First-principles data

calcium manganese oxide (Ca3Mn2O7) (No. 63), under biaxial strain of -3.6% in the (001) plane; B3LYP; magnetic moment per atom 0.50 μ_B/atom
intermetallic Ir2FeSn (No. 225); PBEsol; magnetic moment per atom 0.90 μ_B/atom
Heusler Co2GaMn; PBE; magnetic moment per atom 1.03 μ_B/atom [measured: saturation moment per atom = 1.012 μB (L21 full Heusler (Cu2MnAl type), magnetometry)]
AsEuPZn2 (No. 156); PBEsol; magnetic moment per atom 1.40 μ_B/atom
intermetallic MnFe2 (No. 69), under biaxial strain of -3% in the (001) plane; PBEsol; magnetic moment per atom 1.56 μ_B/atom
BaEuHfO6Ti (No. 216), -3% biaxial strain in (001), no Poisson relaxation; PBE; magnetic moment per atom 0.70 μ_B/atom
intermetallic GdRu2 (No. 227), under biaxial strain of +1.2% in the (001) plane; LDA; magnetic moment per atom 2.25 μ_B/atom [measured: unstrained GdRu2 (MgZn2 type, P63/mmc): saturation moment per atom = 2.1 μB (0 K)]
zirconium manganese silicide (Zr5Mn5Si6) (No. 157); r²SCAN; magnetic moment per atom 0.83 μ_B/atom
cesium vanadium lead bromide (Cs2VPbBr6) (No. 225); HSE06; magnetic moment per atom 0.30 μ_B/atom
HfFeSb (Pmc21); PBE; magnetic moment per atom 0.00 μ_B/atom
CrCoCl3Br3 (R3); rev-vdW-DF2; magnetic moment per atom 0.38 μ_B/atom
Hf3V2N5 (Immm); LDA (remark: doubtful); magnetic moment per atom 0.00 μ_B/atom
intermetallic Ag3Co3Sn2 (No. 99); r²SCAN; magnetic moment per atom 0.60 μ_B/atom
NiAs-type AsCr; LDA; magnetic moment per atom 1.06 μ_B/atom [measured: AsCr (zincblende, F-43m): saturation moment per atom = 1.5 μB (film, 300 K, epitaxial on GaAs(001), field in plane, SQUID magnetometry)]
intermetallic Fe5Ni (No. 166), under biaxial strain of +1.6% in the (11-20) plane; PBE; magnetic moment per atom 2.30 μ_B/atom
niobium vanadium oxide (NbVO4) (No. 31), under uniaxial strain of +2.25% in the [010] direction, other dimensions fixed; r2SCAN+rVV10; magnetic moment per atom 0.33 μ_B/atom